DFT results

According to PBEsol, MgBa₂S₂Br₂ (I4/mmm, #139) (+3.6% biaxial strain in the (001) plane) has a calculated lowest direct band-gap energy E_dir of 2.897 eV.
According to PBEsol, Bi₂Ti₃TaP₂ (P3m1, #156) has a power reflection coefficient at 589 nm of 47.75 %, an index of refraction n for 589 nm light of 3.139, an imaginary part of the refractive index at 589 nm of 2.627, an index of refraction n for 193 nm light of 1.506, an imaginary part of the refractive index at 193 nm of 2.606 and a lowest zone-center optical phonon frequency (negative if imaginary) of 71.53 cm-1.
At the AM05 level, molybdenum trichloride (MoCl₃) (Pm3̄m, #221) shows a volume of 26.2 Å3/atom. Measurements on MoCl3 (C2/c) find a volume of 22.32 Å³/atom (diffraction).
According to PET-OMat-S (machine-learned potential), Al₄CuNiIr₂ (Amm2, #38) has a volume of 13.3 Å3/atom.
According to SevenNet-0 (machine-learned potential), YRh2AlGe (P4/nmm) has a shear modulus (VRH average) of 17.49 GPa, a Hill Young's modulus E_H of 50.23 GPa, an elastic tensor component C11 of 142.8 GPa, an elastic tensor component C12 of 127.2 GPa, an elastic tensor component C13 of 119.0 GPa and an elastic tensor component C33 of 159.7 GPa.
At the HSE06+D3 level, GeBr4 (I-42m) (at 6 GPa) shows a volume strain ε_V of -33.24 %.
According to HISS, Mo₆Ta (Fmmm, #69) has a volume of 15.7 Å3/atom.
At the HSE06 level, Ga₅NiU (P4/mmm, #123) (remark: not the ground state) shows a density of states within about 0.2 eV of the Fermi energy of 0.270 states/eV per atom and a spin polarization near the Fermi level of -15.42 %.
At the PBEsol level, SnFe₇ (I4/mmm, #139) shows a net magnetization of 1.97 μB/atom.
At the r²SCAN level, Ag₄Au₂PtNi (Pm, #6) (-1.5% biaxial strain in the (001) plane) shows a calculated energy gap of 0.00 eV.
At the rVV10 level, Pb₄H₆Cl₁₀Si₄ (P1̄, #2) (-1.2% uniaxial strain along [100]) shows a CBM effective mass of 0.74 m_e.
According to LDA, GeNi6Ga (P4/mmm) (remark: doubtful: it includes the strain energy of another functional's geometry) has a formation energy per atom of -0.33 eV atom⁻¹.
At the TPSS level, Cd₄SSe₂Te (I4̄m2, #119) (remark: doubtful: it includes the strain energy of another functional's geometry) shows a formation energy per atom of -0.42 eV atom⁻¹.
At the MACE-MPA-0 (machine-learned potential) level, ordered Mg₀.₂₅Hg₀.₇₅S (R3m, #160) shows a formation energy per atom of -0.45 eV atom⁻¹.
According to PBEsol, Zn₄RbP₃ (R3̄m, #166) has a ρ_calc of 4.550 g/cm^3, an average nearest-neighbor distance of 2.493 Å, a unit cell dimension a of 4.003 Å, a unit-cell parameter c of 34.71 Å and a ⟨d⟩ from the Rb site to its 18 NNs of 3.695 Å.
At the optB86b-vdW level, ZnAg₂Sc₄Mg (R3̄m, #166) shows a volume of 20.0 Å3/atom.
According to SevenNet-0 (machine-learned potential), anatase-type tin dioxide has a Debye temperature derived from elastic moduli of 360.7 K. As measured, SnO2 (rutile, P42/mnm) has a Debye temperature of 563 K.
At the SCAN level, scheelite-type CaMoO4 (I41/a) shows a CBM effective mass of 2.65 m_e.
According to HSE06, rhombohedral bismuth ferrite (+1.8% shear strain between [0001] and [11-20]) (remark: doubtful) has a hole effective mass (harmonic mean over directions) of 1.683 m_e.
At the PET-OMat-S+D3(BJ) (machine-learned potential) level, Cs2TeCl2Br4 (I4/mmm) shows a volume of 35.5 Å3/atom.
According to PBEsol, SrNaSb (P6₃/mmc, #194) has an elastic tensor component C44 of 16.41 GPa, a Poisson's ratio (Hill) of 0.324, a polycrystalline longitudinal sound velocity of 3.339 km s⁻¹, a speed of sound (shear waves, polycrystal) of 1.703 km s⁻¹ and a Debye temperature derived from elastic moduli of 180.9 K.
At the mBJ level, lead-tin yellow type I (Pb₂SnO₄) (I4/mmm, #139) (at 3 GPa) shows an absorption edge at α = 10 μm⁻¹ of 3.429 eV, a power reflection coefficient at 589 nm of 16.63 %, an index of refraction n for 589 nm light of 2.377, an imaginary part of the refractive index at 589 nm of 0.000, an index of refraction n for 193 nm light of 2.308 and an imaginary part of the refractive index at 193 nm of 1.446. Measurements on Pb2SnO4 (lead-tin yellow type I, P42/mbc) at ambient pressure find a refractive index of 2.29 (at 589 nm).
According to EAM (force field), Ni4Al (I4/m) has a bulk modulus of 129 GPa.
According to PET-OMat-S (machine-learned potential), CuPdAu2In (P3m1) has a shear modulus (VRH average) of 22.97 GPa, a Hill Young's modulus E_H of 64.36 GPa, an elastic tensor component C11 of 138.3 GPa, an elastic tensor component C12 of 97.44 GPa, an elastic tensor component C13 of 80.38 GPa and an elastic tensor component C33 of 183.4 GPa.
According to r²SCAN, Sc6AlN7 (I4/mmm) (at 4.5 GPa) has a volume strain ε_V of -1.991 %.
According to OFR2, In₂Ag₄Ca₃ (C2/m, #12) has a calculated energy gap of 0.00 eV.
According to LAK, LaZnIn (P63mc) has a density of states within about 0.2 eV of the Fermi energy of 0.124 states/eV per atom.
According to PBEsol, Zr6IrSb2 (P-62m) has a density of states within about 0.2 eV of the Fermi energy of 0.764 states/eV per atom.
At the r²SCAN level, SrNb6O16 (Amm2) shows a calculated energy gap of 2.20 eV.
At the HSE06 level, LiRu₂Nb (Fm3̄m, #225) (on the lattice of NbRu2Zn) shows a density of states within about 0.2 eV of the Fermi energy of 0.551 states/eV per atom and a mean magnitude of the group velocity on the Fermi surface of 5.498 10⁵ m/s.
According to r²SCAN, FeNiMn2O6 (R3) (remark: not the ground state) has a power reflection coefficient at 589 nm of 32.58 %, an index of refraction n for 589 nm light of 3.376, an imaginary part of the refractive index at 589 nm of 0.939, an index of refraction n for 193 nm light of 1.789 and an imaginary part of the refractive index at 193 nm of 1.499.
According to TM, Al₄GaN₂P₃ (I4̄m2, #119) has a formation energy per atom of -0.61 eV atom⁻¹.